Within PBE, the neutral C interstitial in tetragonal AgAl$_3$ (P4/mmm) (under -1% of biaxial strain in the (001) plane, 32-atom cell) is found to have a largest shift of a host atom of 0.301 Å. zinc-blende ZnTe was studied in HSE06, where its calculated widest gap near the Fermi level equals 2.052 eV and its calculated gap between filled and empty levels equals 2.052 eV. When ZnTe (F-43m) is measured, the band gap is 2.25 eV (sphalerite, at Γ). Within r²SCAN+D4, α-quartz silica (0001) (P3$_2$21) (7.3 Å film) is found to have an electron affinity of 4.45 eV. Experimentally, SiO2 (amorphous) has an electron affinity of 0.9 eV (300 K, approximate). Within SevenNet-0 (machine-learned potential), Cl on the O site in rutile (titanium dioxide) (1 in 16) is found to have a substitution energy of 2.52 eV. Within PBEsol, a neutral Ca-on-Hg antisite in CaHg (Cmmm) (under +1% of biaxial strain in the (110) plane, 32-atom cell, Hg-rich) is found to have a formation energy of 2.63 eV. Within PBE, a (001) film of NiSi (about 8 Å thick) is found to have a work function of 4.49 eV. hexagonal lanthanum chloride (0001) (10.8 Å film) was studied in r²SCAN+D4, where its ionization energy equals 7.20 eV. The neutral H interstitial in rhombohedral InGaSe$_2$ (R3m) (28-atom cell, from the pure elements) was studied in PET-OMat-S+D3(BJ) (machine-learned potential), where its formation energy equals 0.72 eV. A two-dimensional structure of 1T-PtSSe (1 layer) was studied in optB88-vdW, where its cleavage energy equals 0.50 J/m². trigonal InGaP$_2$ (P3m1) was studied in PBEsol+D3, where its calculated smallest direct gap equals 0.602 eV. Measurements on InGaP2 (alloy, F-43m) find a band gap of 1.9 eV (295 K). Within PBE, a neutral In-on-Ga antisite defect (site 2 of 2) in monoclinic In$_2$Ga$_2$AlAs$_5$ (Cm) (30-atom cell) is found to have a mean outward shift of the defect site's first shell of neighbours of 0.134 Å and a largest shift of a host atom of 0.135 Å. Within HSE06@PBE, orthorhombic In$_3$Al$_2$As$_5$ (1 0 0) (Imm2) (4.2 Å film) is found to have an electron affinity of 3.48 eV. Within PBE, rhombohedral CdHgTe$_2$ (11-20) (R3m) (4.7 Å film) is found to have an ionization energy of 5.24 eV. Cu on the Zn site (4-fold site) in tetragonal EuZn$_2$Ge$_2$ (P4/nmm) (12.5% Cu) was studied in PBE, where its density of states within about 0.4 eV of the Fermi level equals 0.656 states/eV per atom, its spin polarisation near the Fermi level equals 70.79 %, its net spin moment of the cell equals 27.11 μB and its largest spin moment on one atom equals 6.533 μB. The (11-20) surface of TiNbCN (R3m) (7.7 Å film) was studied in PBE, where its mean distance to the nearest neighbour equals 2.075 Å, its distance between the film's outermost nuclei equals 6.227 Å and its shortest distance between two atoms equals 1.985 Å. Within HSE06@PBE, a two-dimensional structure of orthorhombic thallium iodide (TlI) (Cmcm) (3 layers) is found to have a calculated band gap of 2.73 eV. In experiments on bulk TlI (Cmcm), the band gap is 2.79 eV. A neutral Hf vacancy in HfTiC2 (R-3m) (28-atom cell, from the pure elements) was studied in PBEsol (remark: doubtful: it includes the strain energy of another functional's geometry), where its formation energy equals 9.32 eV. Within r2SCAN, a neutral Ta vacancy (site 1 of 2) in TaSi2C3 (P3m1) (48-atom cell) is found to have a density of states within about 0.4 eV of the Fermi level of 0.162 states/eV per atom. ST12 germanium (0 0 1) (5.3 Å film, hydrogen-capped) was studied in HSE06@PBE, where its calculated band gap equals 2.56 eV. IrO2 (Pa-3) was studied in LDA (remark: doubtful: it includes the strain energy of another functional's geometry), where its formation energy equals -1.14 eV per atom. Experimentally, IrO2 (tetragonal, P42/mnm) has a formation enthalpy of -249.4 kJ/mol (298 K). A slab model of the (110) surface of cadmium oxide (CdO) (about 8 Å thick) was studied in PBEsol (remark: doubtful), where its height between the outermost atoms equals 6.424 Å. orthorhombic Ca$_6$SiGeO$_2$ (Imm2) was studied in PBEsol, where its mean distance from Si to its 12 nearest neighbours equals 3.303 Å. tetragonal Nb$_5$Te$_4$ (I4/m) was studied in PBEsol, where its density of states within about 0.4 eV of the Fermi level equals 0.617 states/eV per atom. hexagonal bismuth tellurochloride (BiTeCl) (P6$_3$mc) was studied in PBE+D3(BJ), where its electron effective mass equals 0.20 electron masses. When BiTeCl (P63mc) is measured, the electron mass is 0.2 m_e (doped, in the basal plane, Shubnikov-de Haas oscillations). Within PBE, a neutral W vacancy in W2Ni3Si (P63/mmc) (36-atom cell, from the pure elements) is found to have a formation energy of 2.83 eV. Within PET-MAD-S 1.6 (machine-learned potential), orthorhombic Zr$_2$NbCN$_2$ (Imm2) is found to have a formation energy of -1.48 eV per atom. monoclinic TaAsP (0 1 0) (C2/m) (8.3 Å film) was studied in PBEsol, where its density of states within about 0.2 eV of the Fermi level equals 0.393 states/eV per atom. Within optB88-vdW, a slab model of the (010) surface of NiCu$_5$ (about 11 Å thick, with Ag for the outermost Cu) is found to have a calculated band gap of 0.00 eV. B3 beryllium sulfide was studied in PBEsol, where its static dielectric constant equals 7.3. Within PBEsol, Si on the Ga site in monoclinic In$_2$GaAlN$_4$ (Cm) (16.7% Si) is found to have a calculated widest gap near the Fermi level of 0.725 eV and a calculated gap between filled and empty levels of 0.000 eV. Within r²SCAN+D3(BJ)-ATM, orthorhombic CsCuCl$_2$Br (1 0 0) (Cmcm) (14.5 Å film) is found to have a density of states within about 0.2 eV of the Fermi level of 0.384 states/eV per atom, a spin polarisation near the Fermi level of -99.01 % and a largest spin moment on one atom of 0.605 μB. Within PW91, the (100) surface of CaFeCoAs2 (I-4m2) (5.8 Å film) (remark: doubtful: the cell's symmetry or starting geometry may have kept it from a lower structure) is found to have a work function of 3.98 eV.